Within GGA-PBEsol, Zr6CoAl2 (P-62m) (+1.5% uniaxial strain along [11-20]) is found to have a theoretical band gap of 0.0 eV.
Cl1 F1 Sn1 (P6₃/mmc) was studied in HSE, where its theoretical band gap equals 2.7 eV.
KMgF₃ fluoroperovskite was studied in GW (G₀W₀@PBE), where its theoretical band gap equals 11.0 eV.
Within PBE+D3(BJ), Bi2 Te3 (R3̄m) (+1.5% biaxial strain in the (0001) plane) is found to have a theoretical band gap of 0.2 eV. Experimentally, unstrained Bi2 Te3 (rhombohedral tetradymite, R-3m) has a band gap of 0.15 eV (spectroscopy).
Within HSE06@PBE, forsterite (Mg₂SiO₄) is found to have a theoretical band gap of 6.7 eV. As measured, Mg2SiO4 (Pnma) has an optical gap of 8.4 eV (optical absorption and reflectivity).
Cd2 I1 P1 (P3m1) (+3% uniaxial strain along [11-20]) was studied in DFT-LDA, where its theoretical band gap equals 0.0 eV.
C3 Mo2 W1 (P6̄m2) (+2% uniaxial strain along [1-100], other dimensions held) was studied in GGA-PBEsol, where its theoretical band gap equals 0.0 eV.
Within DFT-LDA, Mo2 S7 Se1 Ta2 (P3m1) is found to have a theoretical band gap of 0.0 eV.